Calculated properties

In experiments on ZnIn2S4 (R3m), the volume is 22.65 Å³/atom (diffraction). At the GGA-PBE level, zinc indium sulfide (ZnIn2S4) (space group Cm, No. 8) shows a volume of 23.6 A^3/atom.
According to r2SCAN+rVV10, AuLaSb (space group P63/mmc, No. 194) has a net magnetic moment μ of 0.00 μB per atom.
As measured, MnBr2 (CdI2 type, P-3m1) has a density of 4.385 g/cm³ (298 K, pycnometry in toluene). According to r2SCAN+U+rVV10, manganese(II) bromide (MnBr2) (space group P-1, No. 2) has a theoretical density of 4.50 g/cm3 and a formation energy ΔEcp relative to the most competing phases of 23 meV/atom.
At the r²SCAN level, ThCu2Sn2 (space group P4/nmm) shows a net magnetic moment μ of 0.00 μB per atom.
According to r²SCAN, Mg3Pt5O12 (space group Immm) has a theoretical density of 9.26 g/cm3 and a cohesive energy Ec of 4.71 eV/atom.
At the r²SCAN level, Ga2Eu (space group P63/mmc, No. 194) shows a net magnetic moment μ of 2.34 μB per atom.
At the r2SCAN+rVV10 level, C4H8S2 (space group P-1, No. 2) shows a formation energy of -0.11 eV/atom.
At the r2SCAN+U level, Fe5Li3Na2O10 (space group Pm, No. 6) (remark: the magnetic order is undecided) shows a net magnetic moment μ of 1.12 μB per atom.
At the PET-OMat level, Rb2NaGdCl6 (space group P21/c) shows a MLIP-predicted thermal pressure coefficient αK_T at 300 K of 2.03 MPa/K.
At the r²SCAN level, TlFeBr3 (space group Imma) shows a theoretical density of 5.94 g/cm3, a formation energy ΔEcp relative to the most competing phases of 49 meV/atom and a cohesive energy Ec of 2.94 eV/atom.
At the GGA-PBE level, MnCoF6 (space group R-3, No. 148) shows a theoretical density of 3.82 g/cm3, a formation energy ΔEcp relative to the most competing phases of -44 meV/atom and a cohesive energy Ec of 4.13 eV/atom.
Measurements on Fe2SiO4 (Pnma) find a volume of 10.97 Å³/atom (293 K, diffraction). At the r²SCAN level, iron orthosilicate (Fe2SiO4) (space group R3m, No. 160) shows a volume of 9.8 A^3/atom.
According to GGA-PBE, Ni3K2Te4 (space group R-3m, No. 166) has a net magnetic moment μ of 0.00 μB per atom.
According to HSE, Gd2CF2 (space group P-3m1, No. 164) has a largest site-resolved magnetic moment of 6.93 μB, a magnetic polarization J of 0.00 T and an energy advantage of parallel spin alignment over the best alternative arrangement of -3 meV per magnetic atom.
According to r²SCAN, Ir5Y2P2 (space group R-3m, No. 166) has a net magnetic moment μ of 0.00 μB per atom.
According to r²SCAN, Ta3MgC4 (space group R-3m, No. 166) has a volume of 11.3 A^3/atom.